Calculated properties

Formula; Space group; Method; Result; observed
perovskite CaRhO3; Pnma; r2SCAN meta-GGA; magnetic moment on the rhodium atom 0.50 μB; -
Ag2CrBr6; P-1; r²SCAN+U+rVV10; "magnetic moment on the silver atom -0.16 μB; magnetic moment on the chromium atom 2.92 μB"; -
HfCoNi2; P4/mmm; r2SCAN meta-GGA; "magnetic moment on the hafnium atom -0.13 μB; magnetic moment on the cobalt atom 0.86 μB; magnetic moment on the nickel atom 0.18 μB"; -
monoclinic Am2Ti3O8; C2/m; r²SCAN+U; magnetic moment on the americium atom 5.76 μB; -
triclinic Eu2FeN3; P-1; r2SCAN meta-GGA; magnetic moment on the iron atom 2.06 μB; -
trigonal NaMo(SO4)2; P-3; r²SCAN+U; magnetic moment on the molybdenum atom 1.79 μB; -
Co2FeSi; P4/mmm; r2SCAN meta-GGA; "magnetic moment on the cobalt atom 1.52 μB; magnetic moment on the iron atom 3.08 μB"; Co2FeSi (L2_1 full Heusler, Fm-3m): ordered moment = 1.2 μB (for Co, 300 K, XMCD at L2), ordered moment = 2.6 μB (for Fe, 300 K, XMCD at L2)
hexagonal Zr4CuC2S; P-6m2; r2SCAN meta-GGA; magnetic moment on the copper atom 0.08 μB; -
tetragonal KNaGdNbO5; P4/nmm; r2SCAN meta-GGA; magnetic moment on the gadolinium atom 6.90 μB; -
C8H10FeN4O6S2; P-1; r²SCAN+rVV10; magnetic moment on the iron atom 3.39 μB; -
tetragonal Ba4In2P; I4/mmm; r2SCAN meta-GGA; magnetic moment on the indium atom 0.13 μB; -
monoclinic Li3Mn2PuS6; C2/m; r2SCAN meta-GGA; "magnetic moment on the manganese atom 4.04 μB; magnetic moment on the plutonium atom 4.21 μB"; -
tetragonal FePt2; I4/mmm; r2SCAN meta-GGA; "magnetic moment on the iron atom 3.34 μB; magnetic moment on the platinum atom 0.33 μB"; -
orthorhombic MnGa2AsO8; Cmmm; r²SCAN+U; magnetic moment on the manganese atom 2.53 μB; -
cubic Li4PbCu3F12; Im-3; r2SCAN meta-GGA; "magnetic moment on the copper atom 0.76 μB; magnetic moment on the fluorine atom 0.06 μB"; -
monoclinic Rb3K2PuO6; C2/m; r2SCAN meta-GGA; magnetic moment on the plutonium atom 1.21 μB; -
triclinic Mg2SnVO6; P1; r²SCAN+U; magnetic moment on the vanadium atom 0.77 μB; -
tetragonal VNi14Pt; P4/mmm; r2SCAN meta-GGA; "magnetic moment on the vanadium atom -1.22 μB; magnetic moment on the platinum atom 0.25 μB"; -
MnCrS4; P2/m; r²SCAN+rVV10; "magnetic moment on the manganese atom 3.04 μB; magnetic moment on the chromium atom 2.49 μB"; -
orthorhombic Co5NiGa6; Cmmm; r2SCAN meta-GGA; magnetic moment on the nickel atom -0.11 μB; -
SrFe2AmO6; Pmn21; r²SCAN+U; magnetic moment on the americium atom 4.77 μB; -
trigonal NaLiRhCl6; P-31c; r2SCAN meta-GGA; "magnetic moment on the rhodium atom 0.48 μB; magnetic moment on the chlorine atom 0.06 μB"; -
hexagonal CaNiAs; P63/mmc; r2SCAN meta-GGA; magnetic moment on the nickel atom 0.17 μB; -
rhombohedral CuPd3O6; R3; r2SCAN meta-GGA; magnetic moment on the copper atom -0.35 μB; -
kosmochlor (NaCrSi2O6); -; r²SCAN+U; magnetic moment on the chromium atom 2.42 μB; ordered moment = 2.3 μB (for Cr)
orthorhombic La5ScMg6; Cmmm; r2SCAN meta-GGA; magnetic moment on the scandium atom -0.12 μB; -
tetragonal NiCu; P4/nmm; r2SCAN meta-GGA; magnetic moment on the nickel atom 0.69 μB; -
tetragonal La2ScMg5; I4/mmm; r2SCAN meta-GGA; "magnetic moment on the lanthanum atom 0.15 μB; magnetic moment on the scandium atom 0.07 μB"; -
orthorhombic ScZrCo10; Pmmm; r2SCAN meta-GGA; "magnetic moment on the scandium atom -0.38 μB; magnetic moment on the zirconium atom -0.42 μB"; -
hexagonal Y10Ge3Te3; P-62m; r2SCAN meta-GGA; magnetic moment on the germanium atom -0.05 μB; -
hexagonal Mo2FeNi3; P63/mmc; r2SCAN meta-GGA; "magnetic moment on the molybdenum atom 0.32 μB; magnetic moment on the iron atom 2.98 μB; magnetic moment on the nickel atom 0.79 μB"; -
RbK2PuI6; R3; r²SCAN+U; magnetic moment on the plutonium atom 4.93 μB; -